Calculations on Pb2HfTiO6 (#99) (at a pressure of 20 GPa) with PET-OMat-S (machine-learned potential) yield a mean atomic volume of 12.2 Å³ per atom.
Calculations on HfSnS4 (#156) with PET-OMAD-S+D3(BJ) (machine-learned potential) yield a mean atomic volume of 20.9 Å³ per atom.
With GGA-PBE, we obtain for beta-silicon nitride ((0001)-plane biaxial strain: +1.5%) a mean atomic volume of 10.9 Å³ per atom. In experiments on unstrained Si3N4 (P63/m), the volume is 10.40 Å³/atom (295 K, diffraction).
Calculations on L12 Ag3Au (#221) with GGA-PBE yield a formation energy from the elements of -0.05 eV/atom.
With GGA-PBE, we obtain for In2GaAlO6 (#187) a computed energy gap of 1.88 eV.
Calculations on Ag3CuI4 (P-43m) (+2.4% biaxial strain in the (110) plane) with r²SCAN yield a computed energy gap of 1.44 eV.
With revPBE, we obtain for TiSiCSn (#25) an electronic DOS in a window of about ±0.2 eV centered on the Fermi energy of 0.599 states/eV per atom, a mean carrier speed at the Fermi energy of 2.704 10⁵ m/s, an electron spin polarization in an energy window around EF of 0.87 % and a maximum local spin moment of 0.701 μB.
Calculations on ZrTiS3Se (#156) with PBE+D3(BJ) yield a formation energy from the elements of -1.45 eV/atom.